We ran RPBE on α-tantalum (under biaxial strain of +1.5% in the (001) plane) and found that its mean atomic volume is 18.8 Å³ per atom. When unstrained Ta (Im-3m) is measured, the volume is 18.06 Å³/atom (diffraction).
We ran MACE-MPA-0 (machine-learned potential) on monoclinic NiPdPt2Co4O8 in C2/m and found that its mean atomic volume is 10.8 Å³ per atom.
We ran optB86b-vdW on B2 ScAg in Pm-3m and found that its mean atomic volume is 19.7 Å³ per atom. Experimentally, ScAg (Pm-3m) has a volume of 19.86 Å³/atom (diffraction).
We ran GGA-PBE on trigonal ordered Mg0.5Zn0.5Se in P3m1 and found that its mean atomic volume is 25.3 Å³ per atom.
When CuBr2 in P-3m1 is calculated with rev-vdW-DF2, the mean atomic volume is 23.2 Å³ per atom. Measurements on CuBr2 (C2/m) find a volume of 25.58 Å³/atom (293 K, diffraction).
We ran MACE-MPA-0 (machine-learned potential) on tetragonal strontium iron zirconium oxide SrFe2ZrO6 in P4/mmm and found that its mean atomic volume is 11.6 Å³ per atom.
We ran MACE-MPA-0 (machine-learned potential) on monoclinic ordered In1.5Ga1.5N2Sb in Cm (under biaxial strain of -3% in the (100) plane) and found that its mean atomic volume is 18.2 Å³ per atom.
We ran r²SCAN+rVV10 on hexagonal lead zinc selenide PbZnSe2 in P6_3mc and found that its mean atomic volume is 26.8 Å³ per atom.
When monoclinic sodium gold sulfide NaAu3S2 in C2/m is calculated with r²SCAN, the mean atomic volume is 23.3 Å³ per atom.
When tetragonal MgGeO2 in P4/nmm is calculated with DFT-LDA, the mean atomic volume is 12.7 Å³ per atom.
When Ni3Sn2Bi2 in Cm (-3% biaxial strain in the (010) plane) is calculated with GGA-PBEsol, the mean atomic volume is 18.4 Å³ per atom.
We ran MACE-MPA-0 (machine-learned potential) on tetragonal Hf2N (dihafnium nitride) in P4_2/mnm (under an applied pressure of 8 GPa) and found that its mean atomic volume is 15.0 Å³ per atom.
When Mn3CoNi4 in Cmmm (-0.8% biaxial strain in the (001) plane) is calculated with GGA-PBE, the mean atomic volume is 11.8 Å³ per atom.
We ran GGA-PBEsol on cubic Cs2PbGeI6 in Fm-3m (under biaxial strain of +3% in the (001) plane) and found that its mean atomic volume is 46.4 Å³ per atom.
When trigonal LiCrAsI in P3m1 is calculated with revPBE, the mean atomic volume is 23.0 Å³ per atom.
We ran r²SCAN on tetragonal titanium molybdenum nitride TiMoN in I-4m2 and found that its mean atomic volume is 11.9 Å³ per atom.
We ran r²SCAN on rhombohedral sodium lutetium selenide NaLuSe2 in R-3m and found that its mean atomic volume is 24.5 Å³ per atom.
When elpasolite Cs2NaInF6 is calculated with DFT-LDA, the mean atomic volume is 16.2 Å³ per atom. In the lab, it shows a volume of 17.65 Å³/atom (diffraction).
When rhombohedral ordered Hf0.5Ti0.5NbC2 in R3m is calculated with GGA-PBEsol, the mean atomic volume is 11.0 Å³ per atom.
We ran GGA-PBE on Pt6PbSb in P4/mmm (+1.5% uniaxial strain along [110]) and found that its mean atomic volume is 17.3 Å³ per atom.
When tetragonal TiO2 (titanium dioxide) in P4_2/nmc is calculated with optB88-vdW, the mean atomic volume is 10.0 Å³ per atom. As measured, TiO2 (P42/mnm) has a volume of 10.39 Å³/atom (diffraction).
We ran GGA-PBE on Cd2SnCuO4 in P4mm and found that its mean atomic volume is 14.9 Å³ per atom.
When orthorhombic tantalum titanium carbide Ta2TiC3 in Immm (under biaxial strain of -0.5% in the (010) plane) is calculated with GGA-PBE, the mean atomic volume is 10.8 Å³ per atom.
When monoclinic ordered FeS0.5Se0.5 in P2_1/m is calculated with GGA-PBEsol, the mean atomic volume is 13.8 Å³ per atom.
When tetragonal cobalt platinum nickel silicide CoPt2Ni3Si6 in P4mm is calculated with SevenNet-l3i5 (machine-learned potential), the mean atomic volume is 12.5 Å³ per atom.
We ran MACE-MPA-0 (machine-learned potential) on rhombohedral ordered NiGe0.25Si0.75 in R3 and found that its mean atomic volume is 11.7 Å³ per atom.
When tetragonal ordered Mg0.5Zn0.5SnO2 in P4mm is calculated with r²SCAN+rVV10, the mean atomic volume is 14.4 Å³ per atom.
We ran PET-OMat-S (machine-learned potential) on bismuth-IV in Cmce (under biaxial strain of +1.5% in the (100) plane) and found that its mean atomic volume is 32.7 Å³ per atom. In the lab, unstrained Bi (R-3m) shows a volume of 35.07 Å³/atom (78 K, diffraction).
When monoclinic indium copper oxide In3Cu5O4 in C2 is calculated with GGA-PBEsol, the mean atomic volume is 16.1 Å³ per atom.
We ran DFT-LDA on Heusler MnNi2Ge in Fm-3m (under an applied pressure of 10 GPa) and found that its mean atomic volume is 10.8 Å³ per atom.
When monoclinic Ga2Al2SiO8 in C2/m (under biaxial strain of -1.6% in the (001) plane) is calculated with PET-MAD-S 1.6 (machine-learned potential), the mean atomic volume is 9.6 Å³ per atom.
When orthorhombic ordered Hf0.25Zr0.5Ti0.25Si in Pmm2 (under an applied pressure of 6 GPa) is calculated with r²SCAN, the mean atomic volume is 16.4 Å³ per atom.